DFT results

SnSrBaGe (Amm2, #38) / PBEsol / electronic DOS in a window of about ±0.2 eV centered on the Fermi energy 0.375 states/eV per atom / avg. Fermi velocity v_F 3.989 10⁵ m/s / shear modulus (VRH average) 21.90 GPa / Young's modulus (Voigt–Reuss–Hill average) 54.41 GPa / direction-averaged Drude plasma frequency 2.374 eV / ρ × λ (directional average) 41.90 10⁻¹⁶ Ω m²
Pb5Sn3 (P-43m, #215) / r2SCAN / heat of formation 0.13 eV atom⁻¹
In2Te5 (I4/m), -4.5% biaxial strain in the (001) plane / r2SCAN / cell volume per atom 33.4 Å3/atom; vs experimental value: unstrained In2Te5 (C2/c): volume 35.19 Å³/atom (diffraction)
tellurium (P3121, #152), at 1.5 GPa / r2SCAN+D3(BJ) (remark: doubtful: the gap is so narrow that the bands may be crossed or inverted) / calculated direct band gap 0.149 eV; vs experimental value: Te (P3221) at ambient pressure: band gap 0.33 eV (single crystal, 10 K, absorption edge fitted with exciton theory)